Calculated properties

Within r2SCAN+D3(BJ), AlBN₂ (#115) (biaxially strained by +2% in the (110) plane, cell otherwise fixed) is found to have a calculated min. direct gap of 3.646 eV.
Within DFT (LDA), LiF (Fm-3m) is found to have a calculated min. direct gap of 9.643 eV. In the lab, it shows a band gap of 14.0 eV (approximate value).
Within DFT-PBE, ordered AlP₀.₂As₀.₈ (#82) (ε_biax = -3% in the (001) plane) is found to have a calculated min. direct gap of 1.720 eV.
AlHf₂NbO₈ (aluminum hafnium niobium oxide) (#82) was studied in DFT-r2SCAN, where its calculated min. direct gap equals 3.722 eV.
Within HSE06@PBE, body-centered tetragonal OZn is found to have a calculated min. direct gap of 2.545 eV. When OZn (wurtzite, P63mc) is measured, the band gap is 3.2 eV.
LiBiO₃ (lithium bismuth oxide) (#148) was studied in PBE0@PBE, where its calculated min. direct gap equals 3.437 eV. Experimentally, LiBiO3 (Pccn) has an optical gap of 1.63 eV (diffuse reflectance).
Within DFT-HSE06, CdBeSSe (R3m) is found to have a calculated min. direct gap of 2.114 eV.
δ-GaSe (#186) (+0.5% uniaxial deformation along [112̄0]) was studied in HSE06@PBE, where its calculated min. direct gap equals 1.643 eV. In the lab, GaSe (P63mc) shows a band gap of 2.3 eV (film, 3 layers, 77 K, scanning tunnelling spectroscopy).
Within HSE06@PBE, MoS₇SeW₃ (#156) (ε_biax = +1% in the (0001) plane) is found to have a calculated min. direct gap of 1.467 eV.
Within DFT-PBE, ZrO₂ (zirconium oxide) (#137) (biaxially strained by +3% in the (110) plane, cell otherwise fixed) is found to have a calculated min. direct gap of 3.977 eV. In experiments on ZrO2 (tetragonal, P42/nmc), the smallest direct gap is 5.87 eV (film, nanostructure, 5 nm layers in Al2O3 nanolaminate, Al2O3 absorption subtracted, optical transmission and reflection).
Within DFT-r2SCAN, ordered Mg₀.₅Zn₀.₅O (#59) is found to have a calculated min. direct gap of 2.938 eV. In the lab, Mg0.5Zn0.5O (alloy, P63mc) shows a band gap of 4.5 eV (film).
Hf₂S₄Se₂Zr (#156) (ε_biax = -0.5% in the (0001) plane) was studied in PBE0, where its calculated min. direct gap equals 2.702 eV.